Sc₂ON (P4/mmm) / DFT (r2SCAN) / cell volume per atom 11.1 Å³ per atom
W₃B₂ (C2/m) / DFT (r2SCAN) / cell volume per atom 11.7 Å³ per atom
CuPtO2 (Pmmm) / r2SCAN+U / cell volume per atom 11.9 Å³ per atom
Hf₅O₂N₅ (C2/m) / DFT (r2SCAN) / cell volume per atom 11.6 Å³ per atom
LiPtSbS₂ (Pca2₁) / r2SCAN+rVV10 / cell volume per atom 19.2 Å³ per atom
rhombohedral BaTiO₃ / DFT (PBEsol) / cell volume per atom 12.7 Å³ per atom [lab value: volume 12.84 Å³/atom (diffraction)]
Ba₂SrOs₃Ir₃B₆ (Cmme) / DFT (r2SCAN) / cell volume per atom 17.7 Å³ per atom
SbTe₂ (P3̄m1) / r2SCAN+D4 / cell volume per atom 32.1 Å³ per atom
CaLa₂Cu₂ZnSb₄ (I4̄2d) / DFT (r2SCAN) / cell volume per atom 24.4 Å³ per atom
BeB2 (P63mc) / DFT (r2SCAN) / cell volume per atom 7.6 Å³ per atom
SrBi₃ (Pm3̄m) / r2SCAN+rVV10 / cell volume per atom 31.6 Å³ per atom
P₂O₅ (C2/c) / DFT (PBEsol) / cell volume per atom 9.5 Å³ per atom [lab value: P2O5 (Pnma): volume 11.50 Å³/atom (233 K, diffraction)]